(10-12)-oriented In2Ca surface (P63/mmc); RPBE; N adsorption energy (RPBE) 0.62 eV
Ir16Hf15YbLa8 (P-4m2); r²SCAN; formation energy per atom -0.88 eV/atom
CoY3O6 (R-3); r²SCAN; crystallographic density Dx 5.40 g/cm^3; decomposition energy (negative if stable) 66 meV per atom; atomisation energy per atom 6.59 eV/atom
Cu8SiS6 (Pmn21); HSE06; computed band-gap energy 1.89 eV [expt.: Cu8SiS6 (phase matching PDF 00-039-1198, Pmn21): band gap 1.84 eV (film, photoluminescence)]
VAl2O5 (Cmcm); r²SCAN; volume per atom 10.0 Å³ per atom
AgSbTeO6 (P-31c); HSE06; computed direct gap Eg^dir 1.90 eV
(0001)-oriented Hf4InN3 surface (P63/mmc); RPBE; H adsorption energy (RPBE) -1.16 eV; N adsorption energy (RPBE) -2.42 eV; difference in energy of adsorption (H minus N) at the GGA-RPBE level 1.254 eV
MgY4S2 (Cmcm); PBEsol; formation energy per atom -1.24 eV/atom
Zn2La4N (Fd-3m); r²SCAN; crystallographic density Dx 6.55 g/cm^3; decomposition energy (negative if stable) 62 meV per atom; atomisation energy per atom 3.95 eV/atom; DOS(EF) 0.66 per eV per atom
SnThPo (P4/nmm); r²SCAN; crystallographic density Dx 9.86 g/cm^3; decomposition energy (negative if stable) 9 meV per atom; atomisation energy per atom 4.72 eV/atom; DOS(EF) 0.19 per eV per atom
MoYN3 (C2/c); r²SCAN; ε_static (point-charge screening) 17.4
Ga6Ca5O14 (Cmc21); r²SCAN; bulk modulus 106 GPa
(001)-oriented Ga2MgO4 surface (P4122); r²SCAN; E_surf 1.38 J/m2
Al7FeSi8O28 (P1); r²SCAN; volume per atom 10.6 Å³ per atom
AuIn3P2Te2 (P-4m2); r2SCAN+rVV10; formation energy per atom -0.27 eV/atom
Gd2Hg (Pnma); r2SCAN+rVV10; net magnetic moment μ 0.00 μB per atom
Mo6Gd3LaO24 (P1); r²SCAN; shear modulus 30 GPa; modulus of elasticity 78 GPa
RuV15P64 (C2); HSE06; computed band-gap energy 1.01 eV
Pb3Pd3Dy3H (P-62c), nonmagnetic calculation; r²SCAN; formation energy per atom -0.80 eV/atom
MgPd4Au4 (I4/mmm); r²SCAN; elongation of the Wulff shape 1; degree of flatness of the equilibrium particle shape 1.001; area-averaged γ of the equilibrium crystal shape (ECS) 1.26 J/m2; 5 nm particle formation energy -0.136 eV/atom; sphericity (Wulff construction) 0.93
Ta5ScC5 (Cm), nonmagnetic calculation; r²SCAN; formation energy per atom -0.72 eV/atom
(10-11)-oriented WYN2 surface (P63/mmc); r²SCAN; E_surf 0.77 J/m2
Sm5Ir3 (P4/ncc), (301) surface; r²SCAN (remark: perhaps lowered by a distortion); E_surf 1.16 J/m2
Sn2Hf5 (R-3m); r²SCAN; crystallographic density Dx 12.35 g/cm^3; decomposition energy (negative if stable) 126 meV per atom; atomisation energy per atom 5.68 eV/atom; DOS(EF) 0.94 per eV per atom